How well do first-principles methods describe bcc Fe?

### Lattice constant a
| source | value | notes |
|---|---|---|
| HSEsol | 2.876 Å | calculated |
| optB88-vdW | 2.823 Å | calculated |
| DFT (PBE) | 2.832 Å | calculated |
| AM05 | 2.786 Å | calculated |
| DFT-LDA | 2.752 Å | calculated |
| r2SCAN+D4 | 2.86 Å | calculated |
| r2SCAN+D3 | 2.855 Å | calculated |
| BEEF-vdW | 2.858 Å | calculated |
| HSE06 hybrid DFT | 2.911 Å | calculated |
| DFT (PBEsol) | 2.788 Å | calculated |
| r2SCAN meta-GGA | 2.863 Å | calculated |
| r2SCAN+rVV10 | 2.857 Å | calculated |
| PBE0 | 2.909 Å | calculated |
| rev-vdW-DF2 | 2.81 Å | calculated |
| experiment | 2.866 Å | bcc, ferrite phase in carbon steel |
| experiment | 2.93 Å | δ, bcc |

### Band gap
| source | value | notes |
|---|---|---|
| WC | 0.00 eV | calculated |
| AM05 | 0.00 eV | calculated |
| PBEsol+DMFT | 0.00 eV | calculated |
| LAK | 0.00 eV | calculated |
| PBE+rVV10L | 0.00 eV | calculated |
| r2SCAN meta-GGA | 0.00 eV | calculated |
| HSE06 hybrid DFT | 0.00 eV | calculated |
| r2SCAN+rVV10 | 0.00 eV | calculated |
| revTPSS | 0.00 eV | calculated |
| DFT-LDA | 0.00 eV | calculated |
| RPBE | 0.00 eV | calculated |
| TPSS | 0.00 eV | calculated |
| DFT (PBEsol) | 0.00 eV | calculated |
| DFT (PBE) | 0.00 eV | calculated |
| experiment | 0 eV | a metal, no gap |

### Debye temperature
| source | value | notes |
|---|---|---|
| SevenNet-l3i5 (machine-learned potential) | 388.9 K | calculated |
| DFT (PBE) | 475.9 K | calculated |
| r2SCAN meta-GGA | 426.1 K | calculated |
| r2SCAN+D3 | 426 K | calculated |
| DFT-LDA | 553.5 K | calculated |
| BLYP | 419 K | calculated |
| revTPSS | 512.8 K | calculated |
| PBE+D3 | 511 K | calculated |
| r2SCAN+rVV10 | 428 K | calculated |
| AM05 | 509.5 K | calculated |
| revPBE+D3 | 515 K | calculated |
| DFT (PBEsol) | 520.2 K | calculated |
| RPBE | 436.4 K | calculated |
| rev-vdW-DF2 | 500.4 K | calculated |
| experiment | 470 K | α, bulk |
| experiment | 453 K | calorimetric, fitted to heat capacity curve |
| experiment | 460 K | 298 K, calorimetric, from heat capacity |